Formula & Space group & Case & Theory & Remark & Result & observed \\
\hline
PdPtNi$_{2}$ & P2/m & - & SevenNet-0 (machine-learned potential) & - & volume 13.5 Å³/atom & - \\
RbScCuN$_{2}$ & P$\bar{4}$m2 & - & MACE-MPA-0 (machine-learned potential) & - & bulk modulus 54 GPa & - \\
NaTlO & P6$_{3}$mc & - & DFT (LDA) & - & hole mass (harmonic mean over directions) 1.523 m_e & - \\
wurtzite aluminum nitride & - & -0.75% biaxial strain in the (0001) plane & GW (G₀W₀@PBE) & - & calculated band gap 6.02 eV & unstrained AlN (P63mc): band gap 6.1 eV (direct) \\
hexagonal lithium peroxide & P6$_{3}$/mmc & +1.5% biaxial strain in the (0001) plane & DFT (LDA) & doubtful & hole mass (harmonic mean over directions) 2.495 m_e & - \\
HfC & P63mc & - & DFT (LDA) & - & density 11.38 g/cm³; mean distance to the nearest neighbour 2.156 Å; lattice constant a 3.743 Å; lattice constant c 9.163 Å; mean distance from the Hf site to its 4 nearest neighbours 2.189 Å & HfC (fcc, Fm-3m): density 12.76 g/cm³ \\
TaZr$_{2}$C$_{3}$ & P$\bar{6}$m2 & - & SevenNet-l3i5 (machine-learned potential) & - & formation energy -0.55 eV/atom & - \\
LaH$_{2}$F & P6/mmm & +1% uniaxial strain along [11-20] & DFT (PBEsol) & without LO-TO splitting & highest zone-center phonon frequency 1118 cm-1 & - \\
FeCoB & Ima2 & +1.5% biaxial strain in the (001) plane, other dimensions held & DFT (LDA) & - & density of states within about 0.2 eV of the Fermi level 0.818 states/eV per atom; spin polarisation near the Fermi level -29.41 %; largest spin moment on one atom 1.864 μB & - \\
ordered W$_{0.5}$Mo$_{0.5}$O$_{2}$ & Cmmm & - & RPBE & - & density of states within about 0.2 eV of the Fermi level 0.320 states/eV per atom & - \\
TiVFe$_{2}$ & P4/mmm & -1% biaxial strain in the (001) plane & DFT (PBEsol) & - & net magnetic moment 0.16 μB/atom & - \\
ordered WS$_{0.75}$Se$_{1.25}$ & Cm & +1.5% uniaxial strain along [010] & PET-OMat-S+D3(BJ) (machine-learned potential) & - & volume 19.2 Å³/atom & - \\
KTaO3 & Pm-3m & +1% biaxial strain in the (001) plane & DFT (PBE) & - & calculated smallest direct gap 2.684 eV & unstrained KTaO3 (Pm-3m): smallest direct gap 4.35 eV (single crystal, spectroscopic ellipsometry) \\
In3AlO6 & R3 & - & DFT (PBEsol) & - & mean electron effective mass 0.20 m_e & - \\
cubic barium zirconate & Pm$\bar{3}$m & -1.2% biaxial strain in the (110) plane & PET-MAD-S 1.6+D3(BJ) (machine-learned potential) & without LO-TO splitting & highest zone-center phonon frequency 534 cm-1 & unstrained BaZrO3 (cubic perovskite, Pm-3m): highest zone-centre phonon 520 cm⁻¹ (ceramic, IR spectroscopy) \\
ordered Zn$_{0.75}$Hg$_{0.25}$S$_{0.5}$Se$_{0.5}$ & Pmm2 & - & DFT (PBE) & - & volume 23.4 Å³/atom & - \\
Al$_{2}$CS & R3m & -3% biaxial strain in the (0001) plane & DFT (PBE) & - & volume 15.0 Å³/atom & - \\
GaS (gallium(II) sulfide) & - & sheet, -3% biaxial strain in its plane & DFT (PBE) & - & calculated smallest direct gap 3.367 eV & - \\
CaNi2Si & P63/mmc & - & DFT (PBEsol) & - & density of states within about 0.2 eV of the Fermi level 0.559 states/eV per atom & - \\
Rb4NCl & C2/m & -3.6% biaxial strain in the (001) plane & DFT (PBEsol) & - & calculated band gap 0.00 eV & - \\
TaSiC$_{2}$ & P3m1 & - & DFT (PBEsol) & - & formation energy 0.02 eV/atom & - \\
cubic calcium stannate & - & at 4 GPa & SCAN & - & calculated band gap 2.86 eV & CaSnO3 (Pnma) at ambient pressure: optical gap 4.44 eV (at an unstated temperature) \\
Si$_{3}$Ge$_{2}$Sn & P3m1 & - & PET-MAD-S 1.6 (machine-learned potential) & - & formation energy 0.08 eV/atom & - \\
ZrTi & Pm-3m & - & PET-OMat-S (machine-learned potential) & without LO-TO splitting & highest zone-center phonon frequency 197 cm-1 & - \\
CoSb$_{2}$S$_{4}$ & - & sheet & DFT (PBE) & - & work function 4.79 eV & - \\
V2NP & R-3m & - & rev-vdW-DF2 & - & volume 11.1 Å³/atom & - \\
Mg2ZnCl6 & - & sheet & PBE+D3(BJ) & - & electron affinity 2.72 eV & - \\
BaSi6N8 & Imm2 & -1% biaxial strain in the (100) plane & MACE-MPA-0 (machine-learned potential) & - & volume 12.1 Å³/atom & - \\
LiAgB$_{2}$C$_{2}$ & Imm2 & - & PET-OMAD-S (machine-learned potential) & without LO-TO splitting & highest zone-center phonon frequency 1071 cm-1 & - \\
ordered In$_{0.125}$Ga$_{0.875}$Se & P3m1 & - & PBE+D3(BJ) & - & calculated band gap 0.66 eV & - \\
2H-WSe2 & P63/mmc & - & GFN1-xTB (tight binding) & - & lowest optical phonon at the zone centre (negative if imaginary) 23.64 cm⁻¹ & - \\
Sn2GeSi & P3m1 & - & DFT (PBEsol) & - & formation energy 0.12 eV/atom & - \\